Computed values

Within r2SCAN+rVV10, vacancy-ordered double perovskite cesium tin(IV) iodide is found to have a total magnetic moment per atom of 0.00 μB/atom.
Within HSE06+D3, Bi8Se3 (space group R-3m) is found to have a total magnetic moment per atom of 0.00 μB/atom.
Na2BeSe2 (space group Ibam) was studied in r2SCAN meta-GGA, where its total magnetic moment per atom equals 0.00 μB/atom.
Within r2SCAN+U+rVV10, Cu₂MoO₅ (space group No. 12) (remark: the magnetic order is undecided) is found to have a total magnetic moment per atom of 0.12 μB/atom.
ordered Sn₀.₂₅Ge₀.₅Si₀.₂₅ (space group No. 122) was studied in r2SCAN meta-GGA, where its total magnetic moment per atom equals 0.00 μB/atom.
strontium zinc niobate (Sr₃ZnNb₂O₉) (space group No. 164) was studied in r2SCAN meta-GGA, where its total magnetic moment per atom equals 0.00 μB/atom.
Pu₃Co (space group No. 63) was studied in r2SCAN meta-GGA, where its total magnetic moment per atom equals 0.00 μB/atom.
cupric oxide (CuO) (space group No. 131) was studied in r2SCAN meta-GGA, where its total magnetic moment per atom equals 0.00 μB/atom.
MnCo₄Sn₆ (space group No. 8) was studied in r2SCAN meta-GGA (remark: the magnetic order is undecided), where its total magnetic moment per atom equals 0.00 μB/atom.
YAgBi₂S₅ (space group No. 12) was studied in HSE06 hybrid DFT, where its total magnetic moment per atom equals 0.00 μB/atom.
In the lab, Co2MnSi (Fm-3m) shows a saturation moment per atom of 1.225 μB. Heusler Co₂MnSi was studied in r2SCAN meta-GGA, where its total magnetic moment per atom equals 1.25 μB/atom.
Within r2SCAN meta-GGA, CuGa₂AsTe₂ (space group No. 119) is found to have a total magnetic moment per atom of 0.00 μB/atom.
Within r2SCAN meta-GGA, PrMgGa (space group No. 189) (remark: 4f moments left out) is found to have a total magnetic moment per atom of 0.00 μB/atom.
Within r2SCAN meta-GGA, Ba5SrO6 (space group C2/m) is found to have a total magnetic moment per atom of 0.00 μB/atom.
Ti₂Cu₃ (space group No. 129) was studied in DFT (PBEsol) (remark: the magnetic order is undecided), where its total magnetic moment per atom equals 0.00 μB/atom.
Within r2SCAN meta-GGA, lead hexafluorozirconate (PbZrF₆) (space group No. 67) is found to have a total magnetic moment per atom of 0.00 μB/atom.
FeCo₅Ga₂ (space group No. 139) was studied in r2SCAN meta-GGA, where its total magnetic moment per atom equals 1.36 μB/atom.
Within r2SCAN meta-GGA, LaCuNb₂O₇ (space group No. 123) is found to have a total magnetic moment per atom of 0.00 μB/atom.
NiIrO4 (space group I41md) was studied in r2SCAN meta-GGA, where its total magnetic moment per atom equals 0.17 μB/atom.
Within r2SCAN meta-GGA, MnFeGa (space group No. 62) is found to have a total magnetic moment per atom of 1.91 μB/atom.
Measurements on Fe (bcc, Im-3m) find a saturation moment per atom of 2.2 μB. iron (Fe) (space group No. 217) was studied in r2SCAN meta-GGA, where its total magnetic moment per atom equals 2.71 μB/atom.
Within r2SCAN meta-GGA, Co₃Pt₂ (space group No. 43) is found to have a total magnetic moment per atom of 1.38 μB/atom.
Within r2SCAN+U, Al₂VO₅ (space group No. 58) is found to have a total magnetic moment per atom of 0.00 μB/atom.
Ca6Au5 (space group Immm) was studied in r2SCAN meta-GGA, where its total magnetic moment per atom equals 0.00 μB/atom.